First-principles data

Task: estimate the PW91 result for the (001) facet of K2NiF4-type dibarium stannate (6.6 Å film).
Answer: theoretical smallest direct gap 2.424 eV

Q: What does PBEsol give for the neutral hydrogen interstitial in Mn$_2$BaSb$_2$ (I4/mmm, tetragonal) (25-atom cell)?
A: The net spin moment of the cell is 0.926 μB and the largest spin moment on one atom is 3.494 μB.

Task: estimate the PBE+D3(BJ) result for tetragonal LaOBiS$_2$.
Answer: lattice constant a 4.019 Å, lattice constant c 13.90 Å, density 6.330 g/cm³, mean distance to the nearest neighbour 2.519 Å and mean spacing of the layers 13.90 Å
In the lab, LaOBiS2 (P4/nmm) shows a = 4.065, c = 13.861 Å (tetragonal layered, CeOBiS2 type, 300 K, synchrotron powder XRD).

Q: What does PBEsol give for a neutral O vacancy in Sr2Ca2Sb2O (Imm2) (35-atom cell, from the pure elements)?
A: The formation energy is 6.17 eV.

Task: estimate the PBEsol+D3 result for chalcopyrite CuGaS2 (I-42d) (remark: doubtful: it includes the strain energy of another functional's geometry).
Answer: formation energy -0.68 eV per atom

Q: What does EAM (force field) give for ordered TaW$_{0.5}$Mo$_{0.5}$Al$_6$ (Pmmm, orthorhombic)?
A: The volume is 16.8 Å³ per atom.

Task: estimate the CHGNet 0.3.0 (machine-learned potential) result for ordered Mg$_{0.5}$Zn$_{0.5}$Se (P4/mmm, tetragonal).
Answer: volume 20.0 Å³ per atom

Task: estimate the PBE result for a neutral iridium antisite on the ruthenium site in AlIrRuTi (Cmm2, orthorhombic) (under +3.6% of biaxial strain in the (110) plane, 32-atom cell, from the pure elements) (remark: doubtful: it includes the strain energy of another functional's geometry).
Answer: formation energy -0.09 eV